At the HSE level, polar orthorhombic (Pca21) Hf0.5Zr0.5O2 with Sb on 18.8% of the cation sites and compensating vacancies on 4.69% of the O sites (stress-free, one quasi-random Hf13Zr13Sb6O61 cell) (remark: not checked against measurements) shows a lattice constant a of 5.344 Å, a lattice constant b of 5.093 Å and a lattice constant c of 5.135 Å. According to r²SCAN, InHfCu$_{2}$ (Fm$\bar{3}$m, #225) has a lattice constant a of 6.3496 Å. When InHfCu2 (Fm-3m) is measured, a = 6.351 Å (single crystal, single-crystal X-ray diffraction). According to r²SCAN+rVV10, polar orthorhombic (Pca21) ZrO2 with La on 6.25% of the cation sites and H on 3.12% of the anion sites (stress-free, one quasi-random Zr30La2O62H2 cell) (remark: not checked against measurements) has a lattice constant a of 5.295 Å, a lattice constant b of 5.090 Å and a lattice constant c of 5.121 Å. According to GGA-PBEsol, wurtzite Zn0.67Mg0.33O with uncompensated vacancies on 4.17% of the O sites (stress-free, one quasi-random Zn32Mg16O46 cell) (remark: not checked against measurements) has a lattice constant a of 3.226 Å and a lattice constant c of 5.128 Å. According to DFT-LDA, w-ZnO (no applied stress or strain) has a lattice constant a of 3.188 Å and a lattice constant c of 5.153 Å. At the GGA-PBEsol level, boron-doped GaN, hexagonal BN-like polymorph with planarity enforced, 20.8% cation-site doping (stress-free, Ga$_{38}$B$_{10}$N$_{48}$ SQS supercell, one configuration) (remark: not checked against measurements) shows a lattice constant a of 3.078 Å and a lattice constant c of 5.371 Å. At the DFT-LDA level, gadolinium-doped AlN, hexagonal BN-like polymorph with planarity enforced, 4.17% cation-site doping (stress-free, Al$_{46}$Gd$_{2}$N$_{48}$ SQS supercell, one configuration) (remark: not checked against measurements) shows a lattice constant a of 3.307 Å and a lattice constant c of 4.166 Å. According to DFT-LDA, magnesium-doped ZnO, hexagonal BN-like polymorph with planarity enforced, 66.7% cation-site doping (stress-free, Mg$_{32}$Zn$_{16}$O$_{48}$ SQS supercell, one configuration) (remark: not checked against measurements) has a lattice constant a of 3.434 Å and a lattice constant c of 4.204 Å. At the GGA-PBEsol level, (Mg, Ta)-codoped w-GaN with Mg on 8.33% and Ta on 4.17% of cation sites (stress-free, Ga$_{42}$Mg$_{4}$Ta$_{2}$N$_{48}$ SQS supercell, one configuration) (remark: not checked against measurements) shows a lattice constant a of 3.209 Å and a lattice constant c of 5.202 Å. At the r²SCAN+rVV10 level, the (21$\bar{3}$0)-plane 180° domain wall of wz-Al$_{0.500}$Ga$_{0.500}$N (IDB* wall with one kink per 2.5 unit cells, moving by kink propagation, one random alloy configuration with 216 sites) shows a lattice constant a (of a single domain) of 3.138 Å and a lattice constant c (of a single domain) of 5.083 Å. At the RPBE level, D022 niobium trialuminide shows a lattice constant a of 3.876 Å and a lattice constant c of 8.683 Å. In the lab, it shows a = 3.832, c = 8.597 Å (D0_22, polycrystal, about 0.9 at.% Ni dissolved, X-ray diffraction). According to GGA-PBEsol, yttrium-doped TiO$_{2}$ anatase with interstitial lithium (2 Y in place of Ti and 2 Li_int in 8 formula units) (energetically most favorable arrangement found, stress-free (P$\bar{1}$), referred to the ideal anatase cell with a ≤ b) (remark: not checked against measurements; the anatase cell is partly reconstructed) has a lattice constant a of 3.683 Å, a lattice constant b of 3.823 Å, a lattice constant c of 10.804 Å, a volume per formula unit of 37.63 Å³ and a largest deviation of a cell angle from 90° of 8.2 degrees.